Compound  Symmetry  Theory  Enthalpy of formation [eV/atom]  measured
DyV2Fe10  Immm  DFT-r2SCAN  -0.03  -
CaCdO₂  Pmma  DFT-HSE06  -1.99  -
ZrBi  Cmcm  vdW-DF-cx  -0.46  -
Cu₂₂Si₇  Fm-3m  DFT-r2SCAN  0.00  -
Nb₃Te₄  P6₃/m  DFT (LDA)  -0.50  -
LiAl  Pm-3m  DFT-r2SCAN  -0.09  LiAl (Fd-3m): formation enthalpy -48.1 kJ/mol (298 K)
Ba5Ce4ZrO15  C2/m  DFT-HSE06  -3.23  -
MgNiO₈P₂Sr  P-1  r2SCAN+U  -2.74  -
CoIr3  I4/mmm  DFT-r2SCAN  0.00  -
Na5NbO5  C2/c  DFT-r2SCAN  -2.15  -
OsRu₈  I4/mmm  DFT-r2SCAN  0.12  -
BaCaO₆Ti₂  Amm2  DFT-HSE06  -3.22  -
CdO₆Pt₃  Cmmm  r2SCAN+U  -0.93  -
GeSiTi  Cmcm  DFT-r2SCAN  -0.45  -
GeSiTe₃  P2₁/c  r2SCAN+D4  -0.03  -
PdCu4  Cmmm  DFT-r2SCAN  -0.08  -
BiTeI (bismuth telluride iodide)  P3m1  r2SCAN+D4  -0.42  formation enthalpy -82.58 kJ/mol (298 K, EMF data of Aliev and Babanly 2008)
BaO₅PdY₂  P4/mbm  DFT-r2SCAN  -2.96  -
Au₃Ba₄Si₂₀  Pm-3n  DFT-r2SCAN  -0.33  -
Ba₂Ni₅Si₄  C2/m  DFT-r2SCAN  -0.55  -
Pt₅Se₄  I4/m  DFT-r2SCAN  -0.15  Pt5Se4 (monoclinic, P21/c): formation enthalpy -242.7 kJ/mol (298 K)
O₅Ti₂V  C2/c  DFT-HSE06  -3.05  -
orthorhombic Ru₂Sn₃  -  DFT-r2SCAN  -0.15  -
CdO₄Sc₂  Fd-3m  r2SCAN+rVV10  -3.16  -